Formula	Symmetry	Case	Method	Remark	Result
Ta7BiO19	P-6c2, No. 188	(10-12) surface plane	r2SCAN	-	surface energy γ 1.2 J m⁻²
Mg2SeS	P-4m2	-	a fit to the RPA's screening (on r²SCAN's bands)	-	range-separation parameter 1.16 Å⁻¹
Mo2Nb5Ta5	C2/m, No. 12	-	r2SCAN	-	ρ 12.30 g/cm3; signed distance to the hull of all other phases (positive above) 31 meV atom⁻¹; crystal binding energy relative to isolated atoms 6.98 eV/atom; DOS at the Fermi level 1.12 per eV per atom
Ti6Ni7Ga16	Fm-3m	-	r2SCAN	-	ρ 7.41 g/cm3; signed distance to the hull of all other phases (positive above) 36 meV atom⁻¹; crystal binding energy relative to isolated atoms 4.11 eV/atom; DOS at the Fermi level 0.30 per eV per atom
ZrTl2Ge3O9	P63/m, No. 176	-	HSE06	-	heat of formation -1.9 eV/atom
Ni2LaP2	I4/mmm, No. 139	-	PBEsol	-	shear modulus G 85 GPa; Young's modulus (Y) 211 GPa
Zr7MnSrO16	P1, No. 1	-	r²SCAN0	-	mean atomic volume 12 A^3/atom
SnV3	Cmcm, No. 63	(110) surface plane	r2SCAN	-	surface energy γ 1.6 J m⁻²
TiW7S16	P-6m2	-	HSE06+D3	-	mean atomic volume 17 A^3/atom
Pd2NiAgO6	Cmmm, No. 65	-	r2SCAN	-	maximum local magnetic moment 0.34 μ_B; μ0M 0.00 T; abs((N_↑ − N_↓)/(N_↑ + N_↓)) at EF 0.00 %; min(E_non-FM) − EFM -14 meV per magnetic atom
RhBO3	R-3c, No. 167	start: r²SCAN	G0W0@r²SCAN	-	min. Eg^dir (G0W0, r2SCAN start) 2.90 eV; difference between the direct and fundamental band gaps (G0W0 from r2SCAN) 0.04 eV
HfTeSe4	Cmc21, No. 36	-	G0W0@r²SCAN	-	bandgap calculated with G0W0 0.79 eV
In3Au2La	C2/m, No. 12	(31-2) surface plane	r2SCAN	-	surface energy γ 0.9 J m⁻²
ZnCu2SiTeS3	P1, No. 1	(1-11) surface plane	HSE06, as a correction to r²SCAN+rVV10	-	ionization energy I from DFT-HSE06 6.01 eV; EA (HSE06, most stable surface) 3.58 eV
MgAl2SiN4	Pmn21	(110) surface	r2SCAN	-	surface energy γ 2.1 J m⁻²
AlGaN2	Pmc21, No. 26	-	r2SCAN	-	flatness of the Wulff polyhedron 1.06; area-averaged γ of the equilibrium crystal shape (ECS) 2.365 J m⁻²; ΔEf (5 nm particle) -0.926 eV/atom
MnW17Se36	Amm2	-	r²SCAN+rVV10	the magnetic order is undecided	maximum local magnetic moment 2.38 μ_B; μ0M 0.01 T; min(E_non-FM) − EFM 0.0 meV per magnetic atom
RbCu2(SO4)2(OH)·H2O	Cm, No. 8	-	r2SCAN	-	mean atomic volume 11 A^3/atom
Mn15LuSr8Sb16	Cm, No. 8	-	r²SCAN+rVV10	the magnetic order is undecided	total magnetic moment per atom 0.1 Bohr magnetons per atom
Cu4ScAl3(SO4)8	C2/m	(021) surface	r2SCAN	-	surface energy γ 0.6 J m⁻²
Ho2Ba3O6	I4/mmm, No. 139	-	the Hubbard-I limit (on PBEsol, with multiplets scaled to measurement)	-	valence of the f ion in the Hubbard-I limit 3; VB → f electron transfer energy in the Hubbard-I limit 6.0 eV
In2Ge2O7	Fd-3m	-	r²SCAN+rVV10	-	γ_(001) for the most stable termination 1.772 J m⁻²
La4NaTe5	Immm, No. 71	-	r2SCAN	-	heat of formation -1.8 eV/atom
ZnCa2N2	I4/mmm, No. 139	-	r²SCAN (on a learned potential's structures, which DFT didn't relax again where its forces were small, with any size correction from that potential's own relaxations)	here with no correction for the supercell's size	lowest energy barrier for long-range migration of interstitial Cu 1.221 eV